NbVO$_{5}$ (space group Cc, No. 9)
functional: PET-OMat-S (machine-learned potential)
atomic volume: 11.8 Å^3/atom

Ca$_{2}$IrO$_{4}$ (space group Cmce, No. 64)
functional: r2SCAN meta-GGA
mass density: 6.268 g/cm^3
average nearest-neighbor distance: 2.083 Å
a: 12.44 Å
b-axis length: 5.348 Å
lattice constant c: 5.358 Å
average Ir-site bond length (6 nearest neighbors): 2.000 Å

Pb$_{3}$ZrHf$_{2}$O$_{9}$ (space group P$\bar{3}$m1, No. 164)
functional: MACE-MPA-0 (machine-learned potential)
atomic volume: 14.6 Å^3/atom

La$_{3}$Tl (space group Pm$\bar{3}$m, No. 221), -2.4% biaxial strain in the (001) plane
functional: r2SCAN meta-GGA
N(E) within ~0.2 eV of E$_{F}$: 1.261 states/eV per atom
Fermi-surface average of v$_{F}$: 2.865 10⁵ m/s
energy relative to the unstrained structure: 5.795 meV atom⁻¹
average in-plane stress (σ$_{xx}$ + σ$_{yy}$)/2 (tensile > 0): -1.456 GPa

ZrSiN$_{2}$O (space group Cc, No. 9)
functional: GGA-PBEsol
conduction-band effective mass: 2.19 m_0

Nb3Rh (space group Pm-3n), +3% uniaxial strain along [110], other dimensions held
functional: GGA-PBE
N(E) within ~0.2 eV of E$_{F}$: 0.778 states/eV per atom
energy relative to the unstrained structure: 12.92 meV atom⁻¹
σ$_{uniaxial}$ (tensile > 0): 8.555 GPa

Mg$_{4}$HfSiO$_{8}$ (space group C2/m, No. 12), -2% uniaxial strain along [010]
functional: SCAN
energy relative to the unstrained structure: 2.631 meV atom⁻¹
σ$_{uniaxial}$ (tensile > 0): -3.863 GPa

Sc$_{2}$InAlN$_{4}$ (space group P2/m, No. 10), +2.25% uniaxial strain along [001]
functional: GGA-PBE
atomic volume: 11.3 Å^3/atom

Ta$_{3}$Nb$_{5}$N$_{8}$ (space group P3m1, No. 156), -0.8% biaxial strain in the (0001) plane
functional: r2SCAN meta-GGA
atomic volume: 10.7 Å^3/atom

Hg2Zn3S3Se2 (space group R3m)
functional: Stillinger-Weber (force field)
VRH shear modulus G: 25.53 GPa
Young's modulus (Voigt–Reuss–Hill average): 68.78 GPa
elastic stiffness coefficient c$_{11}$: 112.1 GPa
elastic stiffness coefficient c$_{12}$: 57.23 GPa
elastic stiffness coefficient c$_{13}$: 54.95 GPa
elastic stiffness coefficient c$_{33}$: 115.3 GPa

Cd$_{4}$HgTe$_{5}$ (space group Imm2, No. 44)
functional: PBE0@PBE
computed VBM–CBM gap: 1.50 eV
measured: Cd4HgTe5 (alloy, F-43m): band gap = 1.05 eV (300 K, optical transmission)

PdFe2 (space group C2/m)
functional: GGA-PBEsol
remark: not the ground state
atomic volume: 12.2 Å^3/atom